When wurtzite AlN co-doped with 12.5% Mg and 12.5% Zr on the cation sublattice, with the dopants filling adjacent basal planes one after another (fully relaxed Al36Mg6Zr6N48 supercell) is calculated with r2SCAN+rVV10 (remark: not checked against measurements), the unit-cell dimension a is 3.179 angstrom and the c is 5.137 angstrom.

Experiment gives GaNi2Sc (Fm-3m) a = 6.025 Å (diffraction). We ran GGA-PBEsol on cubic GaNi2Sc (Fm-3m) and found that its length of lattice vector a is 5.9588 angstrom.

We ran r2SCAN+rVV10 on wurtzite-structure BeO with 41.7% of its cation sites occupied by Zn (stress-free, Be28Zn20O48 SQS supercell, one configuration) (remark: not checked against measurements) and found that its unit-cell dimension a is 2.912 angstrom and its c is 4.719 angstrom.

We ran r2SCAN+rVV10 on orthorhombic Pca2_1 Hf0.5Zr0.5O2 with Ga and Sc on 6.25% and 6.25% of the cation sites and compensating V_O on 3.12% of the O sites (stress-free, Hf14Zr14Ga2Sc2O62 SQS supercell, one configuration) (remark: not checked against measurements; a more distorted form of the stress-free polar phase is lower) and found that its unit-cell dimension a is 5.242 angstrom, its lattice constant b is 5.036 angstrom and its c is 5.063 angstrom.

When orthorhombic Pca2_1 Hf0.5Zr0.5O2 with Y and Ga on 6.25% and 6.25% of the cation sites and compensating V_O on 3.12% of the O sites (stress-free, Hf14Zr14Y2Ga2O62 SQS supercell, one configuration) is calculated with r2SCAN+rVV10 (remark: not checked against measurements), the unit-cell dimension a is 5.252 angstrom, the lattice constant b is 5.044 angstrom and the c is 5.094 angstrom.

We ran DFT-LDA on In-substituted Al0.83Sc0.17N in the rocksalt structure (In cation-site fraction 8.33%) (stress-free, Al36Sc8In4N48 SQS supercell, one configuration) (remark: not checked against measurements) and found that its unit-cell dimension a is 4.155 angstrom.

We ran DFT-LDA on orthorhombic Pca2_1 HfO2 with Y and Ti on 6.25% and 3.12% of the cation sites and compensating V_O on 1.56% of the O sites (stress-free, Hf29Y2TiO63 SQS supercell, one configuration) (remark: not checked against measurements) and found that its unit-cell dimension a is 5.180 angstrom, its lattice constant b is 4.998 angstrom and its c is 5.023 angstrom.

When wurtzite GaN:Hf with 12.5% cation-site substitution and 4.17% of cation sites vacant for charge compensation (stress-free, Ga40Hf6N48 SQS supercell, one configuration) is calculated with r2SCAN+rVV10 (remark: not checked against measurements), the unit-cell dimension a is 3.236 angstrom and the c is 5.156 angstrom.

When wurtzite Al0.67Sc0.33N alloyed with Ca and Si at 2.08% and 2.08% of the cation sites, respectively (stress-free, Al30Sc16SiCaN48 SQS supercell, one configuration) is calculated with r2SCAN+rVV10 (remark: not checked against measurements), the unit-cell dimension a is 3.271 angstrom and the c is 5.007 angstrom.

When cubic zinc-blende AlN with 25% of the cations substituted by Gd (stress-free, Al36Gd12N48 SQS supercell, one configuration) is calculated with r2SCAN meta-GGA (remark: not checked against measurements), the unit-cell dimension a is 4.604 angstrom.

We ran r2SCAN+rVV10 on Sn-doped rutile TiO2 (6 Sn replacing Ti in 8 formula units) (one special quasirandom structure, stress-free, monoclinic Cm, axes of the ideal rutile cell ordered a ≤ b) (remark: not checked against measurements) and found that its length of lattice vector a is 4.709 angstrom, its lattice parameter b is 4.709 angstrom, its lattice constant c is 3.144 angstrom and its V_cell/Z is 34.85 Å³.

When cubic zinc-blende ZnO with 16.7% of the cations substituted by Cd (stress-free, Zn40Cd8O48 SQS supercell, one configuration) is calculated with r2SCAN meta-GGA (remark: not checked against measurements), the unit-cell dimension a is 4.634 angstrom.